| crystal | space group | system | expt. | functional | volume per atom [Å^3/atom] |
|---|---|---|---|---|---|
| TaLiO3 | P4/mbm, no. 127 | - | TaLiO3 (R3c): volume = 10.57 Å³/atom (293 K, diffraction) | BLYP | 12 |
| Zn3O4 | Fd-3m | +1.2% biaxial strain in the (111) plane | - | RPBE | 12 |
| NiPdSi2 | P2_1/m, no. 11 | biaxial ε_∥ = +0.75%, (001) plane | - | DFT (PBE) | 14 |
| PtPdNi2Ge4 | Pm | +2.4% biaxial strain in the (001) plane | - | MACE-MPA-0 (machine-learned potential) | 15 |
| Zr3Si3N8 | R3, no. 146 | biaxial ε_∥ = +1.2%, (0001) plane | - | DFT (PBEsol) | 12 |
| HgZnAl6 | P4/mmm | - | - | DFT (r2SCAN) | 17 |
| VMnSr2O5 | Ima2, no. 46 | - | - | PBE+U | 15 |
| B2 CoFe | Pm-3m | - | volume = 11.66 Å³/atom (diffraction) | DFT (r2SCAN) | 11 |